Simulation summary

When Sc2SbSe [R-3m] is calculated with PET-OMat-S (machine-learned potential), the ΔE$_f$ is -1.3 eV per atom.
We ran r²SCAN on Sr2LuSbO6 [C2/m] and found that its ΔE$_f$ is -3.0 eV per atom.
When PtGe$_3$SSe$_3$ [Cm] is calculated with r²SCAN (remark: doubtful: it relaxed to a cell whose proportions differ from the given one's by over 8%), the ΔE$_f$ is -0.2 eV per atom.
We ran HSE on Nb3Pd2 [I4/mmm] (remark: doubtful: it includes the strain energy of another functional's geometry) and found that its ΔE$_f$ is -0.3 eV per atom.
We ran PET-OMat-S (machine-learned potential) on Ti3Rh6Fe2Co [C2/m] and found that its ΔE$_f$ is -0.5 eV per atom.
We ran GGA-PBEsol on LaOH [F$\bar{4}$3m] and found that its ΔE$_f$ is -2.3 eV per atom.
We ran optB88-vdW on TiRe$_3$S$_4$Se$_4$ [P3m1] (remark: doubtful: it includes the strain energy of another functional's geometry) and found that its ΔE$_f$ is -0.5 eV per atom.
When FeAlGe [I4mm] is calculated with RPA@PBEsol (remark: doubtful: it includes the strain energy of another functional's geometry), the ΔE$_f$ is -0.1 eV per atom.
When Ag$_3$TlGa$_2$Te$_6$ [I$\bar{4}$] is calculated with DFT-LDA (remark: doubtful: it includes the strain energy of another functional's geometry), the ΔE$_f$ is -0.2 eV per atom.
When FeNiSe [P$\bar{3}$m1] is calculated with rev-vdW-DF2, the ΔE$_f$ is -0.1 eV per atom.
We ran HSE on Hf3Ni4 [I4/mmm] and found that its ΔE$_f$ is -0.3 eV per atom.
When ScHfGa [P4/nmm] is calculated with PET-MAD-S 1.6 (machine-learned potential), the ΔE$_f$ is -0.4 eV per atom.
When ScAsS$_4$ [I$\bar{4}$] is calculated with HSE (remark: doubtful: it relaxed to a cell whose proportions differ from the given one's by over 8%), the ΔE$_f$ is -0.7 eV per atom.
When Zr$_6$PtAl$_2$ [P$\bar{6}$2m] is calculated with MACE-MPA-0 (machine-learned potential), the ΔE$_f$ is -0.5 eV per atom.
We ran RPA@PBEsol on FeMo [Pm-3m] (remark: doubtful: it includes the strain energy of another functional's geometry) and found that its ΔE$_f$ is 0.2 eV per atom.
When Hf3PO [Cmcm] is calculated with SevenNet-l3i5 (machine-learned potential), the ΔE$_f$ is -1.7 eV per atom.
We ran DFT-LDA on ordered Ba$_{0.25}$Ca$_{0.75}$Te [Cmmm] (remark: doubtful: it includes the strain energy of another functional's geometry) and found that its ΔE$_f$ is -1.7 eV per atom.
We ran HSE06+D3(BJ) on ReWS2Se2 [Pm] (remark: doubtful: it includes the strain energy of another functional's geometry) and found that its ΔE$_f$ is -0.6 eV per atom.
We ran GGA-PBEsol on Ba$_2$Ag$_2$Te$_2$Se [C2/m] and found that its ΔE$_f$ is -1.1 eV per atom.
We ran HSE on Pb$_2$SnSi$_3$C$_6$ [P1] and found that its ΔE$_f$ is 0.9 eV per atom.
We ran HSE on CaTaN$_2$ [I4$_1$/amd] and found that its ΔE$_f$ is -1.0 eV per atom. In experiments on CaTaN2 (R-3m), the formation enthalpy is -643.7 kJ/mol (powder, high-temperature oxide melt drop solution calorimetry).
When Au$_3$Cu$_7$ [C2/m] is calculated with r²SCAN, the ΔE$_f$ is 0.0 eV per atom.
We ran SevenNet-0 (machine-learned potential) on La2YAlO6 [R-3] and found that its ΔE$_f$ is -3.4 eV per atom.
When LaPtSbO$_6$ [P$\bar{3}$1c] is calculated with r2SCAN+rVV10 (remark: doubtful: it includes the strain energy of another functional's geometry), the ΔE$_f$ is -2.1 eV per atom.
We ran HSE on Zr$_4$P [Pm$\bar{3}$m] and found that its ΔE$_f$ is -0.4 eV per atom.
We ran SevenNet-0+D3(BJ) (machine-learned potential) on Ba2CdSe2F2 [P-4m2] and found that its ΔE$_f$ is -2.5 eV per atom.
When CrB$_3$ [R$\bar{3}$m] is calculated with PET-OMat-S (machine-learned potential), the ΔE$_f$ is -0.3 eV per atom.
We ran TM on HfTiSnS6 [R-3] (R-3 order with 100% unlike pairs) (remark: doubtful: it includes the strain energy of another functional's geometry) and found that its ΔE$_f$ is -1.2 eV per atom.
When LiMgPdPb [F$\bar{4}$3m] is calculated with r²SCAN, the ΔE$_f$ is -0.5 eV per atom.
We ran PET-OMat-S+D3(BJ) (machine-learned potential) on Na$_2$SiN$_2$ [C2/m] and found that its ΔE$_f$ is -0.3 eV per atom.
When YMgAsO [P4/nmm] is calculated with MACE-MPA-0 (machine-learned potential), the ΔE$_f$ is -2.0 eV per atom.
When CB4Cl6O [R3m] is calculated with r2SCAN+D3(BJ), the ΔE$_f$ is -0.8 eV per atom.